KCl, O substitutional on Cl, sublattice concentration 1/16
functional: B3LYP
calculated gap between the highest occupied and lowest unoccupied levels: 3.493 eV
total spin magnetic moment of the cell: 1 μ_B
maximum atom-resolved spin moment: 0.738 μ_B

NbN (I4$_{1}$md, no. 109), Ge substitutional on N, 5.56% Ge doping
functional: LDA
calculated gap between the highest occupied and lowest unoccupied levels: 0.000 eV

GeS (R3m, no. 160), neutral Ge vacancy, 32 atoms per supercell
functional: r2SCAN
calculated gap between the highest occupied and lowest unoccupied levels: 0.000 eV

VCr2O6 (P42/mnm), Nb substituting for V, 1 in 4
functional: r2SCAN
calculated gap between the highest occupied and lowest unoccupied levels: 0.000 eV

Sn$_{2}$Zr$_{2}$S$_{7}$Se (Cm, no. 8), neutral Sn on the S site (site 2 of 5), 24 atoms per supercell
functional: PBE
calculated gap between the highest occupied and lowest unoccupied levels: 0.000 eV

Zn$_{6}$S$_{4}$SeTe (P3m1, no. 156)
functional: HSE06@PBE
calculated gap between the highest occupied and lowest unoccupied levels: 1.071 eV

Ge$_{7}$Si (Pmm2, no. 25), neutral Si vacancy, 32-atom supercell under +3% (100) biaxial strain ({110} of the parent cubic lattice)
functional: PBEsol
calculated gap between the highest occupied and lowest unoccupied levels: 0.000 eV

trigonal Te, Sb on a lattice site, sublattice concentration 1/27
functional: PBE
calculated gap between the highest occupied and lowest unoccupied levels: 0.000 eV

SnPb$_{4}$S$_{3}$Te$_{2}$ (Fmm2, no. 42), Sb substitutional on S (site 1 of 3), sublattice concentration 1/9
functional: PBEsol
calculated gap between the highest occupied and lowest unoccupied levels: 0.000 eV

Sr (Fm$\bar{3}$m, no. 225), Ba on a lattice site, sublattice concentration 1/27
functional: PBE
calculated gap between the highest occupied and lowest unoccupied levels: 0.000 eV

Al$_{2}$InAs$_{2}$Sb (P3m1, no. 156), Se substitutional on Sb, 11.1% Se doping
functional: PBEsol
calculated gap between the highest occupied and lowest unoccupied levels: 0.000 eV

BaPCl (Cc), S substituting for Cl, under -3% of biaxial strain in the (001) plane (on the ordered crystal's own axes), 25% S
functional: PBEsol
calculated gap between the highest occupied and lowest unoccupied levels: 0.000 eV

AlGaInAs$_{3}$ (P1, no. 1)
functional: LDA
calculated gap between the highest occupied and lowest unoccupied levels: 0.092 eV

Hf3S5Se (P3m1), neutral Hf interstitial, 36-atom cell
functional: PBE+D3(BJ)
calculated gap between the highest occupied and lowest unoccupied levels: 0.000 eV
calculated maximum gap around the Fermi energy: 0.236 eV
observed: undoped Hf3S5Se (alloy, P-3m1): band gap = 1.73 eV (300 K, optical absorption edge)

kesterite-type SnZnCu$_{2}$Se$_{4}$, Hg substitutional on Cu (site 1 of 2), sublattice concentration 1/8
functional: PBE
calculated gap between the highest occupied and lowest unoccupied levels: 0.000 eV

AlIn$_{2}$Sb$_{3}$ (I$\bar{4}$m2, no. 119)
functional: PBEsol
calculated gap between the highest occupied and lowest unoccupied levels: 0.185 eV

ZrHf$_{3}$Se$_{5}$Te$_{3}$ (Pm, no. 6)
functional: PBE
calculated gap between the highest occupied and lowest unoccupied levels: 0.000 eV

AlIn$_{7}$As$_{6}$Sb$_{2}$ (Pm, no. 6)
functional: PBEsol
calculated gap between the highest occupied and lowest unoccupied levels: 0.000 eV

rock salt GaN, neutral native N interstitial, 32 atoms per supercell
functional: PBEsol+D3(BJ)
remark: doubtful: the moment doesn't fit the electron count, so bands are partly filled on this k-mesh
calculated gap between the highest occupied and lowest unoccupied levels: 0.000 eV

AlGa$_{4}$Sb$_{5}$ (Imm2, no. 44), Ge substitutional on Ga (site 1 of 2), 12.5% Ge doping
functional: PBE
calculated gap between the highest occupied and lowest unoccupied levels: 0.000 eV

In2GaAlSb4 (P-4m2)
functional: PW91
calculated gap between the highest occupied and lowest unoccupied levels: 0.000 eV

ZnCdMgO$_{3}$ (Cm, no. 8), Ag substitutional on Cd (site 1 of 2), 16.7% Ag doping
functional: HSE06
calculated gap between the highest occupied and lowest unoccupied levels: 1.247 eV
total spin magnetic moment of the cell: 1 μ_B
maximum atom-resolved spin moment: 0.372 μ_B

Ge$_{3}$Si (P3m1, no. 156), P substitutional on Si (site 2 of 2), 12.5% P doping
functional: PBEsol
calculated gap between the highest occupied and lowest unoccupied levels: 0.000 eV

Ge$_{2}$As$_{2}$Te$_{5}$ (P$\bar{3}$m1, no. 164), B substitutional on Ge, sublattice concentration 1/8
functional: PBEsol
remark: doubtful: the moment doesn't fit the electron count, so bands are partly filled on this k-mesh
calculated gap between the highest occupied and lowest unoccupied levels: 0.000 eV